Formula & Symmetry & Theory & Volume [Å³/atom] & measured \\
\hline
monoclinic ClLiO$_{2}$Pb$_{2}$ & Cm & r2SCAN+rVV10 & 20.8 & - \\
tetragonal BaEu$_{2}$O$_{5}$Pd & P4/mbm & r2SCAN & 14.5 & volume = 14.40 Å³/atom (diffraction) \\
monoclinic BeCa$_{2}$PdPt$_{2}$ & P2$_{1}$/m & r2SCAN & 18.4 & - \\
orthorhombic CI$_{2}$Sc$_{2}$ & Ibam & r2SCAN+rVV10 & 28.1 & - \\
triclinic N$_{6}$PSi$_{2}$Ta & P-1 & r2SCAN & 9.3 & - \\
cubic Ba$_{2}$Li$_{2}$O$_{3}$ & I2$_{1}$3 & HSE06 & 18.3 & - \\
tetragonal ordered Hg$_{0.5}$Cd$_{0.5}$F$_{2}$ & I4$_{1}$/amd & PBE & 14.3 & - \\
tetragonal LaNiO$_{4}$Sr & P4/mmm & r2SCAN & 13.0 & - \\
patrónite (vanadium tetrasulphide) & - & r2SCAN+D4 & 21.3 & volume = 20.99 Å³/atom (diffraction) \\
CN4S3 & P1 & r2SCAN+D4 & 17.8 & - \\
cubic BaSnO3 & Pm-3m & HSEsol & 13.7 & volume = 13.87 Å³/atom (diffraction) \\
triclinic CuF$_{6}$Mn & P-1 & PBE & 12.5 & - \\
orthorhombic Cs$_{2}$GeI$_{4}$ & Fmm2 & r2SCAN+rVV10 & 46.3 & - \\
cubic perovskite F$_{3}$PdRb & - & HSE06 & 16.2 & - \\
orthorhombic BSiU & Pnma & r2SCAN & 14.9 & - \\
trigonal Ca$_{4}$Mn & P-3m1 & r2SCAN & 37.0 & - \\
tetragonal Li$_{4}$MoO$_{5}$ & I4 & r2SCAN & 8.8 & Li4MoO5 (P-1): volume = 8.91 Å³/atom (diffraction) \\
monoclinic GdLiO$_{2}$ & P2$_{1}$/c & PBE & 11.7 & - \\
hexagonal vanadium(II) selenide & P6$_{3}$/mmc & r2SCAN & 18.4 & volume = 16.59 Å³/atom (diffraction) \\
orthorhombic NiScSi$_{3}$ & Cmmm & PBE & 15.3 & - \\
tetragonal ClFHfO & P4$_{2}$/mmc & r2SCAN & 20.4 & - \\
Cs2LiLaI6 & Fm-3m & PBE & 46.8 & - \\
Cs2AgMnF6 & P42/mnm & r2SCAN & 17.4 & - \\
tetragonal As$_{2}$CoPa & P4/nmm & r2SCAN & 18.1 & - \\